CuP2 (No. 14), uniaxial strain ∥ [010]: +1.6%
functional: HSE06+D3(BJ)
calculated Eg: 1.48 eV
experiment: unstrained CuP2 (P21/c): band gap 1.51 eV (optical absorption edge at room temperature)

Ge2Ga2S5 (No. 164)
functional: DFT (LDA)
V/N: 18.2 A^3/atom

orthorhombic ZnSiN2, uniaxial strain ∥ [100]: +1.5%
functional: DFT-PBEsol
distance from zinc to the furthest atom in its first coordination sphere: 2.053 Å
average transverse strain: -0.356 %

rock-salt ZrN (Fm-3m), +0.75% uniaxial strain along [001]
functional: revPBE
V/N: 12.3 A^3/atom
experiment: unstrained ZrN (Fm-3m): volume 11.99 Å³/atom (diffraction)